TiMoRu$_2$ intermetallic in Fm$\bar{3}$m, No. 225, (211)-oriented surface
functional: GGA-PBEsol
E$_{surf}$: 2.4 J/m²

sodium tantalum oxide (NaTaO$_3$) in R3c, No. 161
functional: DD-r²SCANH with spin-orbit coupling
calculated E$_{gap}$: 5.1 eV
experiment: NaTaO3 (perovskite): band gap 4.0 eV (undoped photocatalyst)

CaLaTiMoO6 in P21
functional: r²SCAN+U
formation energy from the elements: -3.2 eV atom⁻¹

In$_3$AuPd$_2$Ti$_3$Li$_2$ in P3m1, No. 156
functional: HSEsol
formation energy from the elements: -0.5 eV atom⁻¹

Mn$_2$Sb$_2$S$_5$ in C2/m, No. 12
functional: r²SCAN+rVV10
remark: without LO-TO splitting
top zone-centre optical mode: 272 1/cm

Cu15Zn8GeS24 in P3m1, (10-12) surface
functional: r²SCAN
E$_{surf}$: 0.6 J/m²

scandium hafnium carbide (ScHf$_2$C$_2$) in P$\bar{3}$m1, No. 164
functional: r²SCAN+D4
formation energy from the elements: -0.8 eV atom⁻¹

KAl11O17 in P63/mmc
functional: r²SCAN
remark: without LO-TO splitting
top zone-centre optical mode: 1083 1/cm

Mo$_2$Tc intermetallic in P4$_2$/mmc, No. 131, (100)-oriented surface
functional: r²SCAN+rVV10
E$_{surf}$: 3.4 J/m²

Mg$_4$B$_6$O$_{12}$Te in I$\bar{4}$3m, No. 217
functional: r²SCAN
mean atomic volume: 10 Å^3/atom

copper cobalt gold oxide (CuCo$_2$AuO$_4$) in P$\bar{6}$m2, No. 187, temperature: 300
functional: r²SCAN+U
lattice thermal conductivity along the most conductive direction at room temperature (BTE, r2SCAN+U): 80.77 W m-1 K-1
average κ$_L$ at room temperature without isotope scattering (r2SCAN+U, phonon BTE): 66.26 W m-1 K-1
4-phonon to total scattering rate ratio τ$_{4ph}$⁻¹/τ$_{tot}$⁻¹ for heat-carrying modes (phonon BTE, r2SCAN+U, 300 K): 7.2 %
thermal-conductivity-weighted median phonon mean free path Λ$_{50}$ at room temperature (Boltzmann transport, r2SCAN with Hubbard U): 82.5 nm
lattice thermal conductivity along the a axis at room temperature from the Boltzmann transport equation with r2SCAN+U: 80.77 W m-1 K-1
r2SCAN+U phonon thermal conductivity in the b direction at room temperature from the Boltzmann transport equation: 80.77 W m-1 K-1

lead hafnium chloride (PbHfCl$_6$) in C2, No. 5
functional: r²SCAN+rVV10
mass density: 4.15 g/cm^3
E$_{hull}$ (compound itself excluded from the hull): 13 meV/atom
cohesive energy: 4.08 eV atom⁻¹

Y3CN in P3m1
functional: r²SCAN
mean atomic volume: 20 Å^3/atom

Be$_4$SeS$_3$ in P$\bar{4}$3m, No. 215
functional: r²SCAN+rVV10
mass density: 2.93 g/cm^3
E$_{hull}$ (compound itself excluded from the hull): 12 meV/atom
cohesive energy: 4.59 eV atom⁻¹

O-form P$_2$O$_5$
functional: r²SCAN
mass density: 2.66 g/cm^3
E$_{hull}$ (compound itself excluded from the hull): 7 meV/atom
cohesive energy: 5.11 eV atom⁻¹
experiment: density 2.72 g/cm³ (O-form, orthorhombic); P2O5 (phase not stated): cohesive energy 3385.8 kJ/mol, or 5.0131 eV per atom (atomization enthalpy from thermochemical formation enthalpies)

Pd$_2$Be$_4$Se$_5$S in P$\bar{4}$m2, No. 115, temperature: 300
functional: Boltzmann equation in r²SCAN
r2SCAN direction-averaged lattice thermal conductivity κ$_L$ at room temperature: 21.4 W m-1 K-1
minimum over directions of the lattice thermal conductivity κ$_l$ at room temperature from r2SCAN Boltzmann transport: 7.60 W m-1 K-1
κ$_L$,max/κ$_L$,min at room temperature (r2SCAN, BTE): 3.72
mean fractional phonon linewidth at room temperature from r²SCAN Boltzmann transport calculations: 0.38 %
r2SCAN BTE coherent share of κ$_{lat}$ at room temperature: 0.54 %

rubidium zinc bromide (Rb$_2$ZnBr$_4$) in Pnma, No. 62
functional: r²SCAN+rVV10
mean atomic volume: 34 Å^3/atom
experiment: Rb2ZnBr4 (Pna21): volume 35.64 Å³/atom (diffraction)

indium tantalum oxide (In$_3$Ta$_2$O$_6$) in P6$_3$/mcm, No. 193
functional: r²SCAN+rVV10
incompressibility: 86 GPa

Al2TiO5 in Pnma
functional: HSE
calculated minimum vertical gap between the valence and conduction bands: 4.79 eV

potassium lead fluoride (K$_2$PbF$_6$) in P$\bar{3}$m1, No. 164, (0001)-oriented surface
functional: r²SCAN
remark: perhaps lowered by a distortion
E$_{surf}$: 0.2 J/m²

TaMo in P4/nmm
functional: G0W0 from r²SCAN
τ$_e$ at 2 eV (G₀W₀): 14.2 fs
electron IMFP at 2 eV (G0W0): 7.1 nm
electron IMFP at 5 eV (G0W0): 0.9 nm
quasihole lifetime at 2 eV from one-shot GW: 6.2 fs
inelastic scattering length of holes at 2 eV in the G0W0 approximation: 1.9 nm

delafossite AlCuO$_2$ in R$\bar{3}$m, No. 166, temperature: 300
functional: r²SCAN
isotopically pure average lattice thermal conductivity at room temperature (r2SCAN, BTE): 63.11 W m-1 K-1
four-phonon scattering fraction for heat-carrying modes at room temperature from the Boltzmann transport equation with r2SCAN: 9.9 %
thermal-conductivity-weighted median phonon mean free path at room temperature from r2SCAN BTE calculations: 81.7 nm

Ga$_2$HgSi$_2$Se$_2$ in R$\bar{3}$m, No. 166
functional: r²SCAN+rVV10
shear modulus G: 19 GPa
Young modulus: 47 GPa

Nb3Be2Ge2 in Immm, spin-orbit: if heavy
functional: phonons alone in r²SCAN, at 300 K
intrinsic (phonon-limited) resistivity ρ$_e$-ph at room temperature (r²SCAN plus SOC correction, if any): 25.34 μΩ-cm
electron mean free path λ at room temperature (r2SCAN, with any SOC correction): 7.0 nm